Computed values

We ran DFT (PBEsol) on TiIr2Be [Fm-3m] and found that its G-modulus is 133 GPa and its Young's modulus is 342 GPa. When CoSbS [Pbca, no. 61] is calculated with r2SCAN meta-GGA, the volume per atom is 16.8 Å³/atom. When it is measured, the volume is 16.90 Å³/atom (diffraction). When Tc₅W₂Ge₂ [P3m1, no. 156] is calculated with DFT (PBEsol), the volume per atom is 14.3 Å³/atom. We ran HSE06 hybrid DFT on TaSbO4 [Pna21] and found that its calculated smallest direct gap is 4.18 eV and its calculated density is 7.43 g/cm^3. As measured, TaSbO4 (Pna21) has a band gap of 3.7 eV (powder, diffuse reflectance) and a density of 7.53 g/cm³ (stibiotantalite). When HfMgS₃ [R-3, no. 148] is calculated with HSE06 hybrid DFT, the calculated Eg is 2.73 eV. When Ag₂O₃ [Fdd2, no. 43] is calculated with r2SCAN+U, the volume per atom is 12.5 Å³/atom. When it is measured, the volume is 12.36 Å³/atom (diffraction). We ran r2SCAN meta-GGA on Ca4Ta3NbN8 [P63/mmc] and found that its incompressibility is 215 GPa. When B₂O₃-II (carriers: electrons) is calculated with a thermal average over PBEsol's bands (fitted to HSE06's), the n-type conductivity effective mass from HSE06 bands is 0.635 mₑ. When CdRb₂GeTe₄ [I-42m, no. 121] (temperature: 300) is calculated with Boltzmann equation in r2SCAN, the Tr(κL)/3 at 300 K from DFT (r2SCAN) and the Boltzmann transport equation is 0.76 W/m-K, the smallest principal value of the lattice thermal conductivity tensor at 300 K from the Boltzmann transport equation with r²SCAN is 0.52 W/m-K, the κL,max/κL,min at 300 K (r2SCAN, BTE) is 2.38 and the mean relative phonon linewidth at 300 K (r2SCAN) is 3.2 %. When CsRuC₃N₃ [P4bm, no. 100] is calculated with r2SCAN+rVV10, the E_f is -0.25 eV per atom. We ran r2SCAN+rVV10 on Lu₂S₃ [R-3c, no. 167] and found that its volume per atom is 23.4 Å³/atom. We ran HSE06 hybrid DFT on Ir2HgZnIn4 [P42/m] and found that its calculated smallest direct gap is 0.83 eV, its calculated density is 10.60 g/cm^3 and its energy above the convex hull of competing phases is -46 meV/atom.